First-principles data

We ran r2SCAN+rVV10 on NiCl2 (nickel chloride) (P6_3mc, no. 186) (remark: doubtful) and found that its conduction-band effective mass is 1.46 m_e.
We ran rev-vdW-DF2 on SrAg4Zn (P-6m2) and found that its density of electronic states g(E) within roughly 0.4 eV on either side of the Fermi level is 0.380 states/eV per atom.
When a Mg2Sn2GeO8(100) slab (C2/m, no. 12) (15.0 Å thick) is calculated with HSE06 hybrid DFT, the theoretical VBM–CBM gap is 4.27 eV.
When a (0001) slab of NpBr3 (neptunium tribromide) (P6_3/m, no. 176) (6.5 Å thick) is calculated with HISS (remark: doubtful), the ionisation energy is 6.87 eV.
When a freestanding sheet of MoTe2 (molybdenum ditelluride) (P-6m2, no. 187) (number of layers: 1) is calculated with rVV10, the ionisation energy is 5.01 eV. As measured, MoTe2 (P63/mmc) has an ionisation energy of 4.9 eV ((0001) face, photoemission).
When a neutral Pt vacancy in Co2PtTe4 (Fd-3m) (28-atom cell) is calculated with DFT (PBEsol), the density of electronic states g(E) within roughly 0.4 eV on either side of the Fermi level is 0.459 states/eV per atom.
When Ta4TiV3Fe4 (P2/m, no. 10) is calculated with PET-OMat-S (machine-learned potential), the compression modulus is 191 GPa.
When LiAgCu4Ga2S8 (Amm2, no. 38) is calculated with r2SCAN meta-GGA (remark: doubtful: it includes the strain energy of another functional's geometry), the ΔH_mix relative to AgCu2GaS4 (I-42m) and LiCu2GaS4 (I-42m) is -3.766 meV/atom.
We ran PET-OMat-S (machine-learned potential) on ScGe (scandium monogermanide) (P2_1/m, no. 11) and found that its Voigt–Reuss–Hill shear modulus is 59.46 GPa, its Hill Young's modulus E_H is 145.8 GPa, its Hill-averaged Poisson ratio is 0.226, its polycrystalline P-wave velocity is 5.773 km s⁻¹, its transverse acoustic velocity v_T in polycrystalline form is 3.433 km s⁻¹ and its Debye temperature derived from elastic moduli is 421.5 K.
When Ba4LiAg3Cu4As8 (I-42m, no. 121) is calculated with DFT (PBEsol), the ΔE_f is -0.60 eV/atom.
When orthorhombic AgCNS (Pnnm) is calculated with HSE06 hybrid DFT, the theoretical maximum gap around the Fermi energy is 3.416 eV and the theoretical E_LUMO − E_HOMO is 3.416 eV. As measured, AgCNS (C2/c) has a band gap of 3.4 eV (powder, nanostructure, diffuse reflectance).
We ran r2SCAN+D3(BJ) on a neutral Nb vacancy in 2H-niobium diselenide (P6_3/mmc, no. 194) (supercell of 24 atoms) and found that its average displacement of first-nearest-neighbor atoms away from the defect site is 0.026 angstrom and its largest displacement magnitude among host-lattice atoms is 0.091 angstrom.
When a KGeTe3(001) slab (P-1, no. 2) (19.6 Å thick) is calculated with r2SCAN meta-GGA, the EA is 3.42 eV.
We ran DFT (PBEsol) on YScTa2N4O2 (Cm) and found that its ΔE_f is -2.00 eV/atom.
We ran BEEF-vdW on a neutral Sc self-interstitial in LaY2ScP4 (P2/m, no. 10) (supercell of 32 atoms) and found that its density of electronic states g(E) within roughly 0.4 eV on either side of the Fermi level is 0.266 states/eV per atom.
When Pb5SnS3Se3 (Pm, no. 6) is calculated with r2SCAN meta-GGA, the lattice parameter a is 7.451 angstrom, the b-axis lattice constant is 4.274 angstrom and the cell parameter along the c axis is 10.53 angstrom.
We ran r2SCAN meta-GGA on a TaNbMnB4(010) slab (Imm2, no. 44) (6.4 Å thick) (remark: doubtful) and found that its work function Φ is 4.69 eV.
We ran HSE06 hybrid DFT on a VNiGe(010) slab (Pnma, no. 62) (7.2 Å thick) and found that its magnetic moment per atom is 0.84 μ_B/atom.
We ran r2SCAN meta-GGA on a HfNiSi3(100) slab (Cmmm, no. 65) (7.7 Å thick) and found that its theoretical VBM–CBM gap is 0.00 eV.
We ran DFT (PBEsol) on CaSbO4 (P-1, no. 2) and found that its compression modulus is 98 GPa.
We ran AM05 on a Co-for-Fe substitution in Sc3FeSi3 (C2/m, no. 12) (1/6 substitution) (remark: doubtful: it includes the strain energy of another functional's geometry) and found that its energy of substitution is -0.35 eV.
When Cd substituting for Ga (site 2 of 2) in hexagonal Ga2S3 (P61) (1 in 12) is calculated with DFT-LDA, the net spin magnetization integrated over the cell is 1 μB and the largest local magnetic moment (spin contribution) is 0.509 μB.
When a (0001)-oriented film of Zr3In (~10 Å thick, outermost In replaced by Al) is calculated with HISS, the work function Φ is 4.05 eV.
When Sc2Zn2O5 (P-3m1, no. 164) is calculated with HISS, the theoretical lowest direct bandgap is 5.293 eV.